Computed values

| Formula | Symmetry | System | expt. | Functional | Result |
|---|---|---|---|---|---|
| alpha-TiCu4 | - | - | a = 5.84, c = 3.62 Å (α, D1a, MoNi4 type) | r²SCAN | unit-cell edge length a 5.803 Å; c-axis length 3.658 Å; ρ 8.145 g/cc; average nearest-neighbor distance ⟨dNN⟩ 2.575 Å; minimum distance between any two atoms 2.570 Å |
| In8Te3Se3S2 | Pm | Zn substituting for In (site 7 of 8), 1 in 16 | - | r2SCAN+D3(BJ) | unit-cell edge length a 7.085 Å; lattice parameter b 4.102 Å; c-axis length 16.92 Å; average bond length at the dopant site (4 nearest neighbors) 2.509 Å; relative variation of the volume per atom -2.233 % |
| Ca1 Fe4 O12 Sr3 | Amm2 | - | - | GGA-PBEsol | unit-cell edge length a 7.510 Å; lattice parameter b 7.515 Å; c-axis length 7.554 Å |
| Co2 Ge1 Zn1 | P4/mmm | Cu replacing Co (CuCo), 1 in 16 | - | r²SCAN | unit-cell edge length a 2.859 Å; c-axis length 5.749 Å; average bond length at the dopant site (14 nearest neighbors) 2.664 Å; relative variation of the volume per atom 2.309 % |
| Ga8TeSe5S2 | P1 | - | - | r2SCAN+D3(BJ) | unit-cell edge length a 3.758 Å; lattice parameter b 6.487 Å; c-axis length 16.64 Å |
| ScBiTe3 | R3m | - | - | HSE06+D3 | unit-cell edge length a 4.240 Å; c-axis length 30.78 Å; ρ 6.619 g/cc; average nearest-neighbor distance ⟨dNN⟩ 2.950 Å; mean layer spacing 10.26 Å |
| Hf3 O8 Ti1 | Pm | N replacing O (NO) (site 4 of 8), 1 in 32 | - | HSE | unit-cell edge length a 5.530 Å; lattice parameter b 3.298 Å; c-axis length 6.397 Å; average bond length at the dopant site (14 nearest neighbors) 2.508 Å; relative variation of the volume per atom 0.297 % |
| Mo2 S1 Se3 | P3m1 | As replacing Se (AsSe) (site 2 of 3), 8.33% As | - | r2SCAN+D3(BJ) | unit-cell edge length a 3.277 Å; c-axis length 12.64 Å; average bond length at the dopant site (3 nearest neighbors) 2.507 Å; relative variation of the volume per atom -0.917 % |
| RbK2OsO4 | I-4m2 | - | - | r²SCAN | unit-cell edge length a 6.364 Å; c-axis length 7.305 Å; ρ 4.690 g/cc; average nearest-neighbor distance ⟨dNN⟩ 2.212 Å; minimum distance between any two atoms 1.835 Å |
| TaWN | P31m | - | - | r²SCAN | unit-cell edge length a 5.202 Å; c-axis length 4.910 Å; ρ 16.40 g/cc; average nearest-neighbor distance ⟨dNN⟩ 2.087 Å; minimum distance between any two atoms 2.041 Å |
| Si2GeSn | Imm2 | - | - | r²SCAN | unit-cell edge length a 4.072 Å; lattice parameter b 13.44 Å; c-axis length 7.068 Å |
| Al1 As1 In3 Sb3 | P3m1 | Zn replacing Al (ZnAl), 1 in 4 | - | r²SCAN | unit-cell edge length a 4.447 Å; c-axis length 14.87 Å; average bond length at the dopant site (4 nearest neighbors) 2.653 Å; relative variation of the volume per atom -0.560 % |
| Hf1 S2 | I41/amd | Sb replacing S (SbS), 1 in 16 | - | GGA-PBEsol | unit-cell edge length a 7.172 Å; c-axis length 10.35 Å; average bond length at the dopant site (3 nearest neighbors) 2.947 Å; relative variation of the volume per atom -0.091 % |
| Ca1 O5 V2 | P21/m | - | - | HSE | unit-cell edge length a 5.008 Å; lattice parameter b 3.563 Å; c-axis length 11.31 Å |
| Ca1 O3 Sn1 | R-3 | - | a = 5.487, c = 15.287 Å (diffraction) | HSE | unit-cell edge length a 5.501 Å; c-axis length 15.36 Å |
| Sr2SiO4 | I4/mmm | - | Sr2SiO4 (orthorhombic, Pnma): density 4.5 g/cm³ (298 K) | HSE | unit-cell edge length a 3.703 Å; c-axis length 12.24 Å; ρ 5.288 g/cc; average nearest-neighbor distance ⟨dNN⟩ 2.027 Å; avg. distance from Si to its 6 NNs 1.831 Å |
| NbPt12Zn3 | P4/mmm | Al substituting for Pt (site 1 of 5), 1 in 24 | - | r²SCAN | unit-cell edge length a 3.942 Å; c-axis length 15.45 Å; average bond length at the dopant site (12 nearest neighbors) 2.741 Å; relative variation of the volume per atom 0.098 % |
| Mn1 Te6 Ti2 | - | As replacing Te (AsTe) (next to 2 Mn and 1 Ti) in a sheet, 1 in 18 | - | r²SCAN | unit-cell edge length a 3.787 Å; lattice parameter b 19.51 Å; distance between the outermost atomic planes 3.476 Å; average bond length at the dopant site (3 nearest neighbors) 2.509 Å; ΔA_atom/A_atom -1.914 % |
| Ca1 O6 Sr5 | C2/m | - | - | HSE | unit-cell edge length a 6.245 Å; lattice parameter b 10.82 Å; c-axis length 6.240 Å; ρ 4.798 g/cc; average nearest-neighbor distance ⟨dNN⟩ 2.509 Å; β (conventional cell) 109.5 ° |
| Ni2 Ti13 | P-1 | - | - | r²SCAN | unit-cell edge length a 5.367 Å; lattice parameter b 7.059 Å; c-axis length 7.113 Å |
| wurtzite-derived Zn3MoN4 | - | Ga replacing Zn (GaZn) (site 2 of 2), 1 in 12 | - | r²SCAN | unit-cell edge length a 6.506 Å; lattice parameter b 5.621 Å; c-axis length 5.293 Å; average bond length at the dopant site (4 nearest neighbors) 1.950 Å; relative variation of the volume per atom 0.033 % |
| Nb1 Te4 Zr1 | C2/m | - | - | r2SCAN+D3(BJ) | unit-cell edge length a 15.06 Å; lattice parameter b 3.817 Å; c-axis length 6.621 Å |
| α-SnS | Pnma | Rh substituting for Sn, 1 in 16 | - | HSE | unit-cell edge length a 10.92 Å; lattice parameter b 3.887 Å; c-axis length 4.664 Å; average bond length at the dopant site (3 nearest neighbors) 2.414 Å; relative variation of the volume per atom -2.281 % |
| Fe4 Pd5 | I4/mmm | Cr replacing Fe (CrFe), 1 in 12 | - | r²SCAN | unit-cell edge length a 8.019 Å; c-axis length 3.922 Å; average bond length at the dopant site (12 nearest neighbors) 2.723 Å; relative variation of the volume per atom 0.859 % |